Within PBE+D3(BJ), In5GaSe6 in Cm is found to have a lattice parameter along the a axis of 6.920 angstrom, a cell parameter along the b axis of 11.98 angstrom, a cell parameter along the c axis of 8.558 angstrom, a theoretical density of 5.431 g/cc, an average nearest-neighbour interatomic distance of 2.598 angstrom and a β (conventional cell) of 105.6 °.
The (11-20) surface plane of wurtzite CdS (8.3 Å thick) was studied in PET-OMat-S (machine-learned potential), where its surface energy γ equals 0.31 J m⁻².
Within SevenNet-l3i5 (machine-learned potential), the (010) surface plane of TiCoNi2Al2 in Amm2 (8.3 Å thick) is found to have a surface energy γ of 1.60 J m⁻².
Within GGA-PBEsol, ordered Ge0.5Si0.5N in I-42d (remark: doubtful: it includes the strain energy of another functional's geometry) is found to have an enthalpy of formation of -0.25 eV atom⁻¹.
Neutral interstitial fluorine (F(i)) in PtSeTe in P3m1 (27-atom host supercell, chemical potentials taken from the elemental phases) was studied in r2SCAN meta-GGA (remark: doubtful: it includes the strain energy of another functional's geometry), where its formation enthalpy equals -0.45 eV.
Within SevenNet-l3i5 (machine-learned potential), ZrVTeS7 in P1 is found to have a volume of 20.6 Å³/atom.
Within DFT-LDA, YNbV5Sn6 in Cmm2 (remark: doubtful: it includes the strain energy of another functional's geometry) is found to have an energy of mixing ΔE_mix (reference states: YNb6Sn6 and YV6Sn6, both in space group P6/mmm) of 11.52 meV per atom.
low quartz (SiO2) was studied in Tersoff (force field), where its volume equals 13.7 Å³/atom. Measurements on it find a volume of 12.58 Å³/atom (298 K, diffraction).
Within vdW-DF-cx, the (001) surface plane of HfO2 in Pbca (5.0 Å thick) (remark: doubtful: it includes the strain energy of another functional's geometry) is found to have a surface energy γ of 1.88 J m⁻².
Within DFT-LDA, the (11-20) surface plane of α-NaFeO2-type SrHfN2 (8.2 Å thick) is found to have an electron affinity of 2.45 eV.
A slab model of the (11-20) surface of Ga2AlP2Sb (around 8 Å in thickness, indices relative to the ordered structure's axes) was studied in TPSS, where its ionization energy equals 5.03 eV.
Within GGA-PBEsol, Cd substituting for Al in Ga2AlN2As in P3m1 (1 in 4) is found to have a lattice parameter along the a axis of 3.391 angstrom, a cell parameter along the c axis of 8.777 angstrom, a mean distance between the dopant and its 4 nearest neighbours of 2.248 angstrom and a relative change in volume per atom of 3.140 %.
Fe2PtPd in Pmmm was studied in EAM (force field), where its lowest optical-branch frequency at the BZ center (negative for an imaginary mode) equals 81.74 cm⁻¹.
In4AlAsP3Sb in P1 was studied in GGA-PBEsol, where its enthalpy of formation equals -0.22 eV atom⁻¹.
A neutral aluminum vacancy defect (v(Al)) (next to 6 Al and 6 Cu) in eta2-AlCu (30-atom simulation cell, Cu-rich chemical potentials) was studied in GGA-PBEsol, where its formation enthalpy equals 0.74 eV.
Within GGA-PBEsol, a neutral vanadium vacancy defect (Va(V)) (site 1 of 2) in NbWV2O8 in Cmm2 (24-atom host supercell, chemical potentials taken from the elemental phases) (remark: doubtful) is found to have a formation enthalpy of 3.17 eV.
A slab model of the (0001) surface of Zr (around 8 angstroms thick, outermost zirconium swapped out for iron) was studied in revPBE, where its DOS within ~0.2 eV of E_F equals 1.453 states/eV per atom, its electron spin polarization in an energy window around E_F equals -75.99 % and its maximum atom-resolved spin moment equals 2.552 μB.
Within GGA-PBE, the (111) surface plane of Mn in Fm-3m (10.1 Å thick) (remark: doubtful) is found to have an electron work function of 5.12 eV. Measurements on Mn (I-43m) find a work function of 4.1 eV (photoelectric).
A niobium dopant on a tantalum site (Nb(Ta)) in VTaC2 in R-3m (substituted fraction x = 1/7) was studied in r2SCAN meta-GGA, where its DOS within ~0.4 eV of E_F equals 0.420 states/eV per atom.
Within r2SCAN meta-GGA, a neutral fluorine interstitial (F(i)) in cubic AlF3 (32-atom simulation cell, F-rich chemical potentials) is found to have a formation enthalpy of 1.64 eV.
Within GGA-PBEsol, a neutral lattice vacancy (v(Pt)) in Pt (supercell size: 27 atoms) is found to have a DOS within ~0.4 eV of E_F of 1.386 states/eV per atom.
Within GGA-PBEsol, orthorhombic CaTiO3 in Pnma is found to have a lattice parameter along the a axis of 5.440 angstrom, a cell parameter along the b axis of 7.595 angstrom, a cell parameter along the c axis of 5.338 angstrom, a theoretical density of 4.094 g/cc, an average nearest-neighbour interatomic distance of 2.025 angstrom and a smallest interatomic separation of 1.948 angstrom. Experiment gives it a = 3.84 Å (perovskite, on the paper's own axes) and a density of 4 g/cm³.
Within GGA-PBE, a neutral germanium vacancy defect (v(Ge)) (site 2 of 6) in Ge6Si5C in P3m1 (36-atom host supercell, chemical potentials taken from the elemental phases) (remark: doubtful: it includes the strain energy of another functional's geometry) is found to have a formation enthalpy of 1.40 eV.
A platinum dopant on a cobalt site (Pt(Co)) in SrCo2As2 in I4/mmm (substituted fraction x = 1/10) was studied in GGA-PBE, where its lattice parameter along the a axis equals 4.008 angstrom, its cell parameter along the c axis equals 11.64 angstrom, its mean distance between the dopant and its 4 nearest neighbours equals 2.503 angstrom and its relative change in volume per atom equals 1.596 %.